Ti₂S₃Te (P3m1)
functional: rVV10
average volume per atom: 21.6 A^3/atom

V2FeGaN (P4/mmm)
functional: DFT (PBEsol)
average volume per atom: 11.3 A^3/atom

3R-CuLaO₂, +1.6% biaxial strain parallel to (101̄0)
functional: PBEsol+D3(BJ)-ATM
average volume per atom: 17.7 A^3/atom
lab value: unstrained CuLaO2 (R-3m): volume 18.10 Å³/atom (diffraction)

Wadsley–Roth WNb₁₂O₃₃, +1% biaxial strain parallel to (100)
functional: r2SCAN meta-GGA
average volume per atom: 14.0 A^3/atom